Simulation summary

Task: estimate the DFT (r2SCAN) result for EuRhGeH (P4/nmm).
Answer: net magnetic moment 1.70 μB per atom

Q: What does DFT (r2SCAN) give for NiZrS2 (nickel zirconium sulfide) (C2/m, monoclinic)?
A: The density is 5.22 g/cm³, the energy above competing phases is 17 meV/atom and the cohesive energy is 5.42 eV/atom.

Task: estimate the DFT (r2SCAN) result for MgCa2BaSi2O8 (P-3, trigonal).
Answer: volume 12.4 Å³ per atom
Experiment gives MgCa2BaSi2O8 (P-3) a volume of 12.38 Å³/atom (diffraction).

Task: estimate the r²SCAN+U with independent particles and HSE06's gap result for PbV3O10P (P1, triclinic) (gap: HSE06, wavelength: 589, thickness: 500).
Answer: absorption coefficient at 589 nm 0.00 per μm

Task: estimate the DFT (r2SCAN) result for Ta2Os2Ga (R-3m).
Answer: bulk modulus 268 GPa

Task: estimate the DFT (PBE) result for CaLaB8 (Cmmm).
Answer: bulk modulus 157 GPa

Task: estimate the r²SCAN+rVV10 result for KTiVO5 (potassium titanium vanadium oxide) (P21/c, monoclinic).
Answer: volume 13.3 Å³ per atom

Task: estimate the DFT (r2SCAN) result for ZrAuCd (P-62m).
Answer: volume 19.9 Å³ per atom

Task: estimate the r²SCAN+rVV10 result for Cu3Ni2S12 (copper nickel sulfide) (P2/m, monoclinic) (remark: the magnetic order is undecided).
Answer: net magnetic moment 0.13 μB per atom

Task: estimate the DFT (r2SCAN) result for Y3AuO6 (yttrium gold oxide) (P-1, triclinic) (nonmagnetic calculation).
Answer: density 6.86 g/cm³ and cohesive energy 6.29 eV/atom

Q: What does r²SCAN+U give for Mo7O43P12 (P1, triclinic)?
A: The volume is 13.9 Å³ per atom.

Task: estimate the DFT (PBE) result for Rb2AuF4 (rubidium gold fluoride) (P21/c, monoclinic).
Answer: computed least direct gap 2.01 eV

Task: estimate the hybrid DFT (HSE06) result for LiAuBr2 (lithium gold bromide) (R-3m, rhombohedral).
Answer: computed band gap 3.70 eV

Q: What does r²SCAN+U+rVV10 give for TlFeCl4 (I41/a)?
A: The volume is 28.5 Å³ per atom.

Task: estimate the DFT (r2SCAN) result for CrNiP4 (chromium nickel phosphide) (P21212, orthorhombic) (nonmagnetic calculation).
Answer: density 4.81 g/cm³, cohesive energy 3.90 eV/atom and states at Fermi level 0.38 per eV per atom

Q: What does r²SCAN+rVV10 give for Rb2Ni4O8(CO3) (P3m1)?
A: The net magnetic moment is 0.09 μB per atom.